DFT results

| formula | symmetry | system | theory | remark | result | observed |
|---|---|---|---|---|---|---|
| β-N4Sn3 | - | uniaxial strain ∥ [0001]: -1% | PBE | - | V/N 17 Å³/atom | - |
| S3W | P6/mmm, no. 191 | - | PET-OMAD-S (machine-learned potential) | - | V/N 27 Å³/atom | - |
| O4VW | Cmmm, no. 65 | - | vdW-DF2 | - | net spin moment 0.4 μ_B/atom | - |
| chalcopyrite As2CdGe | - | - | r2SCAN | - | V/N 25 Å³/atom | - |
| HfPtS4 | P2/m, no. 10 | (001)-plane biaxial strain: +1.6% | optB88-vdW | - | reciprocal of the direction-averaged inverse hole effective mass 0.588 m_0; ΔE vs. the undeformed cell 3.435 meV per atom; mean biaxial stress (tension positive) 1.633 GPa | - |
| β-CrPO4 | Cmcm | -1.5% biaxial strain in the (001) plane | MACE-MPA-0 (machine-learned potential) | not the ground state | V/N 11 Å³/atom | unstrained CrPO4 (Imma): volume 11.74 Å³/atom (diffraction) |
| Ge3N8Si3 | C2, no. 5 | (001)-plane biaxial strain: -1.6% | PBEsol | - | effective mass of electrons 0.42 m_0 | - |
| In4PSb3 | P3m1 | - | PBE+D3(BJ) | - | density of states N(E) averaged over approximately EF ± 0.2 eV 0.057 states/eV per atom | - |
| HfTiW4 | F-43m | +1.5% shear strain between [001] and [110] | PBE | - | mean NN distance 2.808 Å; min. W–1NN distance 2.653 Å; distance from W to its farthest first-shell neighbor 2.684 Å | - |
| GeHf5N8 | Pm, no. 6 | - | HSE06@PBE | - | computed band gap Eg 2.4 eV | - |
| Co2Si | Fm-3m, no. 225 | ferromagnetic (110) planes stacked antiferromagnetically | PBE | - | highest spin magnetic moment among all atomic sites 0.000 Bohr magnetons; E − E(FM start) 2.44 meV per Co atom | - |
| GeO8SiSn2 | Pmmm, no. 47 | uniaxial ε_[100] = +1.6%, ε⊥ = 0 | rigid-ion Morse (force field) | - | ΔE vs. the undeformed cell 3.721 meV per atom; uniaxial stress (tension positive) 7.004 GPa | - |
| Eu4CoIn | F-43m | - | PBE+U | - | V/N 32 Å³/atom | - |
| SeTl | I4/mcm, no. 140 | - | LDA | - | bulk modulus 35 GPa | bulk modulus 26.8 GPa (SeTl type (SeTl I), polycrystal, 298 K, high-pressure X-ray diffraction) |
| InLiO | P4/mmm | at 10 GPa | PET-MAD-S 1.6 (machine-learned potential) | - | lowest zone-center optical phonon frequency (negative if imaginary) 141.6 cm-1 | - |
| AgAsO2 | C2, no. 5 | uniaxial strain ∥ [001]: +0.5% | PET-OMat-S (machine-learned potential) | - | V/N 17 Å³/atom | - |
| MoSi2-type CuHf2 | - | - | PBEsol | - | V/N 18 Å³/atom | volume 18.64 Å³/atom (diffraction) |
| O6PbSrTi2 | Pmm2, no. 25 | under 12 GPa pressure | PBE | - | lattice parameter a 3.871 Å; b-axis length 7.749 Å; c-axis length 3.894 Å; mass density 6.918 g/cc; mean NN distance 2.049 Å; min. Ti–1NN distance 1.865 Å | - |
| Ge3NbTa2 | P-3m1, no. 164 | - | PET-OMat-S (machine-learned potential) | - | elastic tensor component C44 93.24 GPa; Hill-averaged Poisson ratio 0.366; polycrystalline longitudinal sound velocity 4.399 km s⁻¹; polycrystalline shear wave velocity 2.021 km s⁻¹; Debye temperature derived from elastic moduli 257.2 K | - |
| N2NbTa | Imm2, no. 44 | uniaxial strain ∥ [001]: +2% | AM05 | doubtful | density of states N(E) averaged over approximately EF ± 0.2 eV 0.072 states/eV per atom | - |
| HfO4Zr | P-4m2, no. 115 | (001)-plane biaxial strain: +1.5% | PET-OMat-S+D3(BJ) (machine-learned potential) | - | ΔE vs. the undeformed cell 8.732 meV per atom; mean biaxial stress (tension positive) 8.162 GPa | - |
| Cl2Se3 | P2_1/c, no. 14 | - | PBE+D3(BJ) | doubtful | reciprocal of the direction-averaged inverse hole effective mass 1.881 m_0 | - |
| GaInSc2Se6 | R3, no. 146 | - | vdW-DF-cx | - | reciprocal of the direction-averaged inverse hole effective mass 0.791 m_0; Hill shear modulus 22.00 GPa; Young's modulus (Voigt–Reuss–Hill average) 59.62 GPa; elastic tensor component C11 100.4 GPa; elastic tensor component C12 58.39 GPa | - |
| rhombohedral Al4C3 | R-3m | +3.6% biaxial strain in the (11-20) plane, other dimensions held | PBE | - | reciprocal of the direction-averaged inverse hole effective mass 0.628 m_0; ΔE vs. the undeformed cell 33.77 meV per atom; mean biaxial stress (tension positive) 11.96 GPa | - |
| AlGaO3 | Cm, no. 8 | (100)-plane biaxial strain: +0.75% | PBEsol | - | effective mass of electrons 0.31 m_0 | - |
| K2NiF4-type Ba2O4Pb | - | - | PBE | - | bulk modulus 85 GPa | - |
| kesterite Cu2S4SnZn | - | - | PBEsol | - | formation energy per atom -0.5 eV atom⁻¹ | formation enthalpy -468 kJ/mol (at 298 K, by reaction calorimetry from simple sulphides) |
| MgO3Zn2 | Cc, no. 9 | uniaxial strain ∥ [001]: -3% | rigid-ion Morse (force field) | - | ΔE vs. the undeformed cell 2.942 meV per atom; uniaxial stress (tension positive) -2.476 GPa | - |
| In2Ru | Fddd, no. 70 | - | PBEsol | - | bulk modulus 133 GPa | - |
| ReSTe | R3m, no. 160 | - | optB88-vdW | - | V/N 22 Å³/atom | ReSTe (F-43m): volume 21.11 Å³/atom (296 K, diffraction) |
| B4Cr | Pnnm, no. 58 | - | revTPSS | - | formation energy per atom -0.3 eV atom⁻¹ | - |
| Cd2Se2Te3Zn3 | Cm, no. 8 | - | SevenNet-l3i5 (machine-learned potential) | - | bulk modulus 44 GPa | - |